First-principles data

Calculations on Li3Ga2 (R-3m, no. 166) with DFT-PBEsol yield a volume per atom of 14.7 Å^3/atom. Measurements on it find a volume of 15.30 Å³/atom (diffraction).